GGA-PBEsol predicts that Ba3V2O8 [R-3m] (-1.5% uniaxial strain along [1-100]) has an atomic volume of 15.4 A^3/atom. Experimentally, unstrained Ba3V2O8 (R-3m) has a volume of 15.70 Å³/atom (diffraction).
r²SCAN predicts that orthorhombic Y2Mn2CoNiGe4 [C222, #21] has an electronic DOS in a window of about ±0.2 eV centered on the Fermi energy of 0.418 states/eV per atom, a spin polarization near the Fermi level of 4.09 % and a largest on-site spin moment of 3.580 Bohr magnetons.
SevenNet-0 (machine-learned potential) gives tetragonal Ta3W2V [P4/mmm, #123] a minimum optical phonon frequency ω_min at the Γ point (imaginary modes negative) of 59.94 cm⁻¹.
DFT-LDA gives monoclinic AgBS2 [C2/c, #15] an atomic volume of 17.8 A^3/atom.